Calculated properties

| Crystal | Symmetry | Case | experimental value | Functional | Remark | Result |
|---|---|---|---|---|---|---|
| Cu8Ga7SbO16 | C2/m | (130) surface | - | r²SCAN | - | surface energy σ 0.62 J m⁻² |
| orthorhombic Mg2HgSe3 (110) | Cmc21, orthorhombic | - | - | r²SCAN | - | ionization potential (IP) 6.35 eV |
| triclinic Nb2Sb4O11 | P-1, triclinic | - | - | r²SCAN | - | heat of formation -2.00 eV per atom |
| hexagonal Pr2CuGa3 (20-21) | P6/mmm, hexagonal | - | - | r²SCAN | - | vacuum work function 3.69 eV |
| Lu5C2Cl9 | P-1 | - | - | r²SCAN | - | theoretical density 5.89 g cm⁻³; decomposition energy (negative if stable) 134 meV/atom; cohesive energy 5.04 eV per atom |
| monoclinic GeS2 (germanium disulfide) | C2/c, monoclinic | - | GeS2 (phase not stated): density 2.9 g/cm³, cohesive energy 3.63 eV per atom (heats of formation) | r2SCAN+rVV10 | - | theoretical density 3.24 g cm⁻³; decomposition energy (negative if stable) 44 meV/atom; cohesive energy 3.74 eV per atom |
| scheelite cerium niobate | - | - | - | r²SCAN | - | theoretical density 5.96 g cm⁻³; decomposition energy (negative if stable) -72 meV/atom; cohesive energy 7.01 eV per atom |
| tetragonal Ba3Sc2O6 | I4/mmm, tetragonal | - | - | HSE06 (on a learned potential's structures, which DFT didn't relax again where its forces were small, with any size correction from that potential's own relaxations, and in HSE06's lattice) | here with no correction for the supercell's size | Em (Cu_i, lowest-barrier path, HSE06) 0.166 eV |
| tetragonal ordered MgSn0.5Si0.5P2 (103) | I-4, tetragonal | - | - | r2SCAN+rVV10 | - | surface energy σ 1.05 J m⁻² |
| trigonal CaHf2N3 | P-3m1, trigonal | - | - | r²SCAN | - | G 157 GPa; modulus of elasticity 377 GPa |
| orthorhombic Sc5As2S (011) | Pnma, orthorhombic | - | - | r²SCAN | on (011), next to Sc | dissociation barrier of adsorbed H2 (r2SCAN) 0.01 eV; DFT-r2SCAN energy of side-by-side H2 dissociation products -1.62 eV; ETS(H2 dissociation, r²SCAN) -0.28 eV |
| Y2PbS | I41/amd | - | - | r²SCAN | - | net magnetization 0.00 Bohr magnetons per atom |
| CaMg31Ge16 | I-43m | - | - | B3LYP | - | calculated band gap 1.28 eV |
| monoclinic Dy2NiSi2 | C2/m, monoclinic | - | - | r2SCAN+rVV10 | - | degree of elongation of the equilibrium particle shape 1.16; equilibrium crystal shape (ECS) flatness 1.186; percentage area of the main crystallographic form in the equilibrium habit 26 %; mean specific surface energy of the Wulff polyhedron 1.54 J m⁻²; formation energy of a 5 nm nanoparticle -0.660 eV per atom; degree of sphericity of the equilibrium crystal habit 0.92 |
| monoclinic La3B2N3 (110) | P2/m, monoclinic | - | - | r²SCAN | - | molecular adsorption energy of N2 with the functional used -0.53 eV |
| SrAc5Se8 | I-4 | - | - | r2SCAN+rVV10 | - | calculated band gap 0.00 eV |
| orthorhombic ZrPtSi | Pnma, orthorhombic | - | volume 16.17 Å³/atom (295 K, diffraction) | r²SCAN | - | mean atomic volume 16.4 Å³ per atom |
| monoclinic Zr6Sb2N | C2/m, monoclinic | - | - | r²SCAN | - | heat of formation -0.91 eV per atom |
| BaGa2Te4 | I422 | - | - | HSE06 | - | net magnetization 0.00 Bohr magnetons per atom |
| SrCd | Pm-3m | (110) surface | - | r²SCAN | on (110), next to Cd and Sr | DFT-r2SCAN energy of side-by-side CH4 dissociation products 0.22 eV |
| tetragonal Cd2SiTe4 | I-42m, tetragonal | - | - | r²SCAN | - | heat of formation -0.36 eV per atom |
| Gd(CN2)Cl | P21/m | - | - | r²SCAN | - | heat of formation -1.37 eV per atom |
| orthorhombic V3C2 | Cmcm, orthorhombic | - | - | r2SCAN+rVV10 | - | G 177 GPa; modulus of elasticity 442 GPa |
| monoclinic Pb4Sn11TaTe16 | Cm, monoclinic | - | - | r2SCAN+rVV10 | - | site magnetic moment (max.) 1.63 μ_B; Js 0.03 T; magnitude of the spin polarisation P at the Fermi energy 68 %; E(lowest non-FM order) − E(FM) 6 meV per magnetic atom |